We ran PET-MAD-S 1.6 (machine-learned potential) on tetragonal ordered Sc0.5In0.5N (space group P4/mmm, No. 123) (applied [001]–[110] shear of +3.6%) and found that its energy relative to the unstrained structure is 6.617 meV per atom and its tangential stress is 4.883 GPa.

We ran r2SCAN on trigonal Cd2CaAs2 (space group P-3m1, No. 164) and found that its calculated energy band gap is 0.8 eV.

When rhombohedral lanthanum aluminate (space group R-3c, No. 167) (at p = 3 GPa) is calculated with PBEsol, the lowest optical phonon frequency at Γ (imaginary shown as negative) is 27.91 cm-1, the average κL at room temperature is 8.671 W/m·K, the κL (⊥ c, 300 K) is 7.975 W/m·K, the lattice thermal conductivity κL along c at room temperature is 10.06 W/m·K and the average lattice thermal conductivity of the isotopically pure crystal at room temperature is 8.680 W/m·K. In experiments on LaAlO3 (R-3c) at ambient pressure, the thermal conductivity is 11.5 W/(m K) (295 K, dc heated bar) and the thermal conductivity is 0.32 W/(cm K) (single crystal, substrate at superconducting YBCO bolometer operating temperature).

When B4PN3 (space group Cm) is calculated with GFN1-xTB (tight binding), the hole conductivity effective mass (directional harmonic mean) is 0.545 m_e, the Voigt–Reuss–Hill shear modulus is 234.1 GPa, the aggregate Young's modulus Y (VRH) is 552.4 GPa, the maximum zone-centre vibrational frequency of the computational cell is 1052 cm-1, the formation energy referenced to the P63mc phases of BN and BP is 444.6 meV per atom and the Poisson's ratio (Hill) is 0.180.

We ran LDA on orthorhombic boron arsenide (BAs) (space group Fmm2, No. 42) and found that its cell volume per atom is 18 A^3/atom. Experimentally, BAs (F-43m) has a volume of 13.63 Å³/atom (diffraction).

We ran rSCAN on trigonal Al3P2N (space group P3m1, No. 156) and found that its calculated energy band gap is 0.5 eV.

We ran PBEsol on tetragonal vanadium diantimonide (VSb2) (space group I4/mcm, No. 140) and found that its E_f is -0.1 eV/atom.

When cubic InNa (space group Fd-3m, No. 227) is calculated with r2SCAN, the cell volume per atom is 25 A^3/atom. In the lab, it shows a volume of 24.63 Å³/atom (diffraction).

When B1 sodium hydride (at p = 3 GPa) is calculated with PBE0@PBE, the calculated Eg (direct) is 6.785 eV.

We ran HSE06@PBE on cubic potassium antimonide (space group Fm-3m, No. 225) and found that its calculated energy band gap is 1.5 eV. In the lab, K3Sb (Fm-3m) shows a band gap of 1.4 eV (cubic, p-type photocathode).

We ran PET-OMAD-S (machine-learned potential) on Heusler GaNi2Hf and found that its cell volume per atom is 14 A^3/atom. As measured, it has a volume of 13.81 Å³/atom (diffraction).

When rock-salt niobium carbide (at p = 2.5 GPa) is calculated with PBEsol, the second-order elastic constant C44 is 172.3 GPa, the Poisson's ratio (Hill) is 0.231, the polycrystalline longitudinal sound velocity is 8.835 km s⁻¹, the transverse elastic wave velocity in the polycrystal is 5.224 km s⁻¹ and the elastic Debye temperature θD is 776.7 K. Experimentally, NbC (Fm-3m) at ambient pressure has a Poisson's ratio of 0.227 and a Debye temperature of 742 K (from elastic constants, per gram-atom basis, average or preferred value). Experimentally, NbC (rock salt, Fm-3m) at ambient pressure has a C44 of 150 GPa (single crystal).

When Ta6SnSb (space group Pm-3) is calculated with PET-OMAD-S (machine-learned potential), the Voigt–Reuss–Hill shear modulus is 77.85 GPa, the aggregate Young's modulus Y (VRH) is 204.6 GPa, the maximum zone-centre vibrational frequency of the computational cell is 213.9 cm-1, the Poisson's ratio (Hill) is 0.314, the polycrystalline longitudinal sound velocity is 4.340 km s⁻¹ and the transverse elastic wave velocity in the polycrystal is 2.259 km s⁻¹.

We ran PBEsol on hcp silver (relaxed from hcp) (remark: doubtful) and found that its ⟨vF⟩ is 12.42 10⁵ m/s and its energy relative to the face-centred cubic (fcc) structure is 4.30 meV per atom.

When wurtzite zinc oxide (under biaxial strain of +1.2% in the (0001) plane) is calculated with r2SCAN, the hole conductivity effective mass (directional harmonic mean) is 0.552 m_e. When unstrained ZnO (wurtzite, P63mc) is measured, the hole mass is 0.59 m_e (single value).

We ran LDA on alpha-quartz SiO2 (space group P3221) (remark: doubtful) and found that its hole conductivity effective mass (directional harmonic mean) is 3.060 m_e.

When hexagonal Na3Sb (space group P63/mmc) (+1% biaxial strain in the (0001) plane) is calculated with LDA, the hole conductivity effective mass (directional harmonic mean) is 0.189 m_e, the energy relative to the unstrained structure is 1.025 meV per atom and the average in-plane normal stress (+ tensile, − compressive) is 0.638 GPa.

We ran PBEsol on trigonal AlGaInP3 (space group P3m1, No. 156) and found that its calculated Eg (direct) is 1.079 eV.

We ran PBEsol on VFeSb (space group F-43m) and found that its cell volume per atom is 16 A^3/atom.

We ran PBEsol on rhombohedral ordered Cd0.5Zn0.5O (space group R3m, No. 160) and found that its cell volume per atom is 14 A^3/atom.

When rhombohedral barium titanate (at p = 2.5 GPa) is calculated with rigid-ion Morse (force field) (remark: doubtful), the cell volume per atom is 13 A^3/atom. As measured, BaTiO3 (R3m) at ambient pressure has a volume of 12.84 Å³/atom (diffraction).

When TiVRu2 (space group Fm-3m) is calculated with LAK, the cell volume per atom is 14 A^3/atom.

When rhombohedral lithium nitrate (LiNO3) (space group R-3c, No. 167) is calculated with PBE0@PBE, the calculated Eg (direct) is 6.413 eV.

When Ta (space group Im-3m) is calculated with PET-OMAD-S (machine-learned potential), the cell volume per atom is 18 A^3/atom. Measurements on it find a volume of 18.01 Å³/atom (diffraction).

We ran r2SCAN on rhombohedral AsAlNSb (space group R3m, No. 160) and found that its E_f is 0.4 eV/atom.

When tetragonal ordered Sc0.75Al0.25N (space group I4/mmm, No. 139) is calculated with PBEsol, the second-order elastic constant C33 is 431.1 GPa, the second-order elastic constant C44 is 179.8 GPa, the Poisson's ratio (Hill) is 0.199, the polycrystalline longitudinal sound velocity is 10.13 km s⁻¹, the transverse elastic wave velocity in the polycrystal is 6.215 km s⁻¹ and the elastic Debye temperature θD is 930.3 K.

When fluorite-type PtGa2 (space group Fm-3m) is calculated with WC, the DOS within ~0.2 eV of EF is 0.401 states/eV per atom, the ⟨vF⟩ is 10.14 10⁵ m/s, the second-order elastic constant C11 is 139.2 GPa and the second-order elastic constant C12 is 107.8 GPa.

When tetragonal AlCuRu2 (space group I-4m2, No. 119) is calculated with r2SCAN, the E_f is -0.1 eV/atom.

We ran PBEsol on bcc lithium and found that its second-order elastic constant C44 is 10.51 GPa and its Poisson's ratio (Hill) is 0.359. Measurements on it find a C44 of 8.78 GPa (bcc, single crystal, 298 K) and a Poisson's ratio of 0.359 (bcc).

When CuAu-ordered GaP0.5As0.5 (space group P-4m2, No. 115) (+2.25% (001) biaxial strain, out-of-plane dimension fixed) is calculated with r2SCAN, the calculated Eg (direct) is 1.129 eV. As measured, GaP0.5As0.5 (alloy, F-43m) has a smallest direct gap of 2.04 eV (polycrystal, 1e+17 carriers per cm³, 300 K, electroreflectance).

We ran PBEsol on YGaN2 (space group P3m1) and found that its Voigt–Reuss–Hill shear modulus is 37.25 GPa, its aggregate Young's modulus Y (VRH) is 102.0 GPa, its second-order elastic constant C11 is 188.1 GPa, its second-order elastic constant C12 is 91.76 GPa and its second-order elastic constant C13 is 106.7 GPa.

We ran MACE-MPA-0 (machine-learned potential) on RuIrGeV (space group P4mm) and found that its bulk modulus is 232 GPa.